Simulation summary

formula & space group & case & theory & remark & ω$_{max}$(Γ) [cm-1] & experiment \\
\hline
LaZnGa & Ima2 & - & PBEsol & without LO-TO splitting & 193 & - \\
ordered Ba$_{0.5}$Sr$_{0.5}$MoO$_{4}$ & Pm & (100) biaxial strain, ε = -0.8% & r²SCAN & without LO-TO splitting & 925 & unstrained Ba0.5Sr0.5MoO4 (alloy, I41/a): highest zone-centre phonon 892 cm⁻¹ (FT-Raman) \\